Computed values

[PBE+U] Ag1 Co4 Fe1 O8 (space group No. 160): unit-cell edge length a = 5.865 Å, unit-cell parameter c = 14.75 Å
[PBE+D3(BJ)] Mo3VS8 (space group P-6m2): cell volume per atom = 17.1 Å³/atom
[GGA-PBEsol] O2 Sn1 (space group No. 227): cell volume per atom = 28.8 Å³/atom [observed: O2 Sn1 (P42/mnm): volume 11.91 Å³/atom (diffraction)]
[EAM (force field)] Mo2 Ni1 W1 (space group No. 35), ε_[100] = -0.8%, uniaxial (remark: doubtful: it relaxed to a cell whose proportions differ from the given one's by over 8%): elastic strain energy = 0.863 meV/atom, uniaxial tensile stress (negative in compression) = -2.305 GPa
[PBE+D3(BJ)] WMo2S6 (space group Cm), +1.5% uniaxial strain along [010]: first-shell Mo bond distance (max.) = 2.411 Å, average transverse strain = -0.320 %
[PBE+D4] In2Ga5N2Sb5 (space group Cm): formation enthalpy = -0.02 eV atom⁻¹
[GGA-PBE] ordered Cd0.75Mg0.25 (space group No. 166) (remark: doubtful): average nearest-neighbor distance ⟨dNN⟩ = 3.049 Å, unit-cell edge length a = 3.272 Å, unit-cell parameter c = 28.91 Å
[HSE] ordered AlSe0.75S0.25 (space group No. 156), uniaxial [11-20] strain of +1%, laterally clamped: calculated energy gap = 1.72 eV
[GGA-PBE] Ba1 Hf2 O6 Sr1 (space group No. 123): crystallographic density Dx = 7.764 g/cm3, average nearest-neighbor distance ⟨dNN⟩ = 2.248 Å, unit-cell edge length a = 4.170 Å, unit-cell parameter c = 8.339 Å, mean distance d_avg of the 12 nearest atoms from the Ba site = 2.975 Å
[r²SCAN] Ti3AlSi (space group Pm-3m): crystallographic density Dx = 3.441 g/cm3, average nearest-neighbor distance ⟨dNN⟩ = 2.478 Å, unit-cell edge length a = 4.577 Å, mean distance d_avg of the 6 nearest atoms from the Si site = 2.289 Å
[GGA-PBEsol] MgCdSSe (space group Pmm2): calculated energy gap = 1.44 eV
[GGA-PBE] B4 Co3 Ni5 (space group No. 38), at 4 GPa: cell volume per atom = 8.6 Å³/atom